DFT results

## LuCoSn (Pnma, orthorhombic)
DFT-r2SCAN results
average volume per atom: 19.8 Å3/atom

## Ta2NbTe6 (C2/m)
r²SCAN+rVV10 results
average volume per atom: 26.8 Å3/atom

## Ni6GeSi (P4/mmm)
DFT-r2SCAN results
average volume per atom: 10.7 Å3/atom

## ordered Mg0.5Hg0.5Se (Pmn21, orthorhombic)
DFT-r2SCAN results
average volume per atom: 27.8 Å3/atom

## Mg2ZnS3 (Cc, monoclinic)
r²SCAN+rVV10 results
average volume per atom: 21.4 Å3/atom

## TiAl2 (Pnma, orthorhombic)
DFT-r2SCAN results
average volume per atom: 15.8 Å3/atom
experimental value: TiAl2 (Cmmm): volume 16.09 Å³/atom (diffraction)

## Sr2CdWO6 (P21/c)
DFT-r2SCAN results
average volume per atom: 13.7 Å3/atom

## InGaTe3 (Cc, monoclinic)
DFT-r2SCAN results
average volume per atom: 34.7 Å3/atom